Simulation summary

Calculations on the (100) facet of praseodymium cuprate (I4/mmm) (thickness t = 9.8 Å) with PBEsol yield a mean density of states in a window of roughly ±0.2 eV centred on EF of 1.776 states/eV per atom, a spin polarization near the Fermi level of 97.92 % and a largest local spin magnetic moment μ_spin of 1.657 Bohr magnetons.

With r2SCAN, we obtain for Nb_Ta in copper(II) tantalate (Imm2) (substitution level 1/8) a substitution energy of 0.71 eV.

With r2SCAN, we obtain for GeTe2 (C2/c) a lattice constant a of 11.22 angstrom, a b of 6.950 angstrom, a unit cell dimension c of 6.735 angstrom, a density of 4.763 g/cm³, an average nearest-neighbor distance of 2.605 angstrom and an angle between the a and c axes of the conventional cell of 119.5 degrees.

With r2SCAN+D3(BJ), we obtain for N_S (site 5 of 6) in Mo1 S6 W2 (P1) (substitution level 1/24) a substitution energy of 1.91 eV.

Calculations on the (11-20) facet of Au6 Ba2 Mg1 Si1 (R-3m) (thickness t = 13.5 Å) with SevenNet-0 (machine-learned potential) yield a specific surface energy of 0.52 J/m^2.

Calculations on AlSiSe (C2/m) with rev-vdW-DF2 yield a theoretical band gap Eg of 1.12 eV.

With r2SCAN, we obtain for germanium (R-3m) a theoretical band gap Eg of 0.00 eV.

With PBEsol, we obtain for Zn_Cu in Cs1 Cu3 O2 (P-3m1) (substitution level 1/18) a substitution energy of 0.85 eV.

With SevenNet-l3i5 (machine-learned potential), we obtain for As_Te (site 1 of 4) in Mo1 Se2 Ta1 Te2 (P3m1) (substitution level 1/12) (remark: doubtful: it includes the strain energy of another functional's geometry) a substitution energy of 0.17 eV.

Calculations on chalcopyrite silver aluminum selenide with WC yield a theoretical largest eigenvalue gap in the neighborhood of the Fermi level of 1.291 eV and a theoretical E_LUMO − E_HOMO of 1.291 eV. In the lab, it shows a band gap of 2.7 eV (powder, diffuse reflectance).

Calculations on Sc_Ca in B1 calcium oxide (substitution level 1/16) with r2SCAN (remark: doubtful: the moment doesn't fit the electron count, so bands are partly filled on this k-mesh) yield a total spin magnetic moment of the cell of 0.778 Bohr magnetons and a largest local spin magnetic moment μ_spin of 0.148 Bohr magnetons.

With r2SCAN, we obtain for Al2 Mg6 Sr1 (P4/mmm) a lattice constant a of 4.653 angstrom and a unit cell dimension c of 10.12 angstrom.

With HISS, we obtain for the (11-20) facet of ordered BaPd3Ga0.5Al0.5 (R-3) (thickness t = 10.0 Å) (remark: doubtful: it includes the strain energy of another functional's geometry) a specific surface energy of 1.01 J/m^2.

Calculations on the (110) facet of cesium peroxide (Cmce) (thickness t = 8.0 Å) with HSE06 yield a theoretical smallest valence-to-conduction band gap at the same k-point of 1.921 eV.

Calculations on O5 Ta1 V1 (Pnma) with PBEsol yield an enthalpy of formation of -2.68 eV per atom.

Calculations on the (101) facet of Pd1 Sr2 (I4/mcm) (thickness t = 12.7 Å) with LDA (remark: doubtful: it includes the strain energy of another functional's geometry) yield a specific surface energy of 0.56 J/m^2.